Simulation summary

| Crystal | Symmetry | System | Functional | Remark | Result | observed |
|---|---|---|---|---|---|---|
| orthorhombic MnFe2Pt2Ni7 | Pmm2 | - | DFT (r2SCAN) | - | computed bandgap 0.00 eV | - |
| FeB-type TiSi | Pnma | - | RPBE | - | atomic volume 15.9 A^3/atom | - |
| tetragonal SiGe | I-4m2 | - | GFN1-xTB (tight binding) | without LO-TO splitting | ω_max(Γ) 433 1/cm | Si0.5Ge0.5 (diamond-type random alloy, Fd-3m): highest zone-centre phonon 490 cm⁻¹ (film, 300 K, Raman scattering) |
| face-centered cubic Al | - | under an applied pressure of 3 GPa | AM05 | - | DOS near E_F (about ±0.2 eV) 0.369 states/eV per atom; Fermi velocity averaged over the Fermi surface 14.72 10⁵ m/s | - |
| monoclinic Mo4SeTe7 | Pm | - | rev-vdW-DF2 | doubtful | electron band mass 0.53 m_e | - |
| hexagonal TiS | P-6m2 | - | DFT (r2SCAN) | - | lowest zone-centre optic mode frequency (negative when imaginary) 323.5 1/cm | - |
| hexagonal MoSeTe | P-6m2 | - | PBE+D3(BJ) | - | atomic volume 21.8 A^3/atom | - |
| monoclinic Er4Gd2Zn2Si7 | C2/m | - | PBE+U | - | formation energy -0.62 eV/atom | - |